Computed values

When trigonal Al2B2P3As in P3m1, #156 is calculated with HSE06 hybrid DFT (remark: without LO-TO splitting), the ω_max(Γ) is 749 cm⁻¹.
When tetragonal AgNi2VS4 in P-42m, #111 (-1% biaxial strain in the (001) plane) is calculated with GGA-PBEsol, the spin polarization near the Fermi level is -42.70 %, the max. atomic spin moment m_s is 0.494 Bohr magnetons, the magnetocrystalline anisotropy energy (positive for an easy axis) is 0.040 meV/atom, the MAE per unit volume (positive for easy-axis anisotropy) is 0.328 MJ/m³, the M_orb for the most magnetic atomic species is 0.053 Bohr magnetons and the ΔE vs. the undeformed cell is 1.293 meV/atom.
When monoclinic TaNb2W3Al2 in C2, #5 is calculated with PET-OMAD-S (machine-learned potential), the formation energy is -0.10 eV/atom.
We ran SevenNet-0 (machine-learned potential) on monoclinic Sr3MoO6 in P2_1/c, #14 (at 4 GPa) and found that its volume is 14.7 A^3/atom.
When hexagonal tricobalt nitride (Co3N) in P6_322, #182 (no spin) is calculated with r2SCAN meta-GGA, the calculated electronic band gap is 0.00 eV.
We ran BEEF-vdW on hexagonal Na3Ba3As2Bi in P-62m, #189 and found that its lowest optical-branch frequency at the BZ center (negative for an imaginary mode) is 52.31 cm⁻¹.
We ran MACE-MPA-0 (machine-learned potential) on trigonal InScPt2Ga2 in P-3m1, #164 and found that its volume is 17.7 A^3/atom.
When monoclinic Pt3Ag2Cu2 in C2/m, #12 (on the lattice of Co3Ag2Cu2) is calculated with GGA-PBEsol, the DOS within ~0.2 eV of E_F is 0.488 states/eV per atom.
We ran GW (G0W0 from r²SCAN) on monoclinic Cu2CdSiS4 in C2, #5 and found that its calculated electronic band gap is 2.01 eV. When Cu2CdSiS4 (Pmn21) is measured, the band gap is 2.52 eV (powder, UV/Vis/NIR diffuse reflectance).
We ran optB88-vdW on NaGaO2 in R-3m (remark: doubtful) and found that its orientationally averaged effective hole mass (harmonic average) is 1.313 mₑ.
When rhombohedral InGa2Al3As6 in R3, #146 is calculated with GGA-PBEsol, the arithmetic mean of the Voigt and Reuss shear moduli is 36.81 GPa, the VRH Young's modulus is 93.59 GPa, the C11 is 122.7 GPa, the C12 is 47.37 GPa and the C13 is 33.06 GPa.
When Ca5Li2 in C2/c (on the lattice of Ca5Au2) is calculated with GGA-PBEsol, the DOS within ~0.4 eV of E_F is 1.088 states/eV per atom.
We ran r²SCAN+rVV10 on ZnCoS2 in P-4m2 and found that its orientationally averaged effective hole mass (harmonic average) is 2.100 mₑ, its arithmetic mean of the Voigt and Reuss shear moduli is 19.99 GPa, its VRH Young's modulus is 49.58 GPa, its highest Γ-point phonon frequency of the simulation cell is 316.9 cm⁻¹, its max. atomic spin moment m_s is 2.269 Bohr magnetons and its ν_VRH is 0.240.
When TaPd3 in Pmmn (on the lattice of TaNi3) is calculated with HISS, the calculated electronic band gap is 0.00 eV.
When monoclinic BaSn2O3 in C2/c, #15 is calculated with mBEEF, the orientationally averaged effective hole mass (harmonic average) is 0.765 mₑ.
We ran GGA-PBEsol on TaHf7N4 in P3m1 and found that its DOS within ~0.4 eV of E_F is 0.594 states/eV per atom.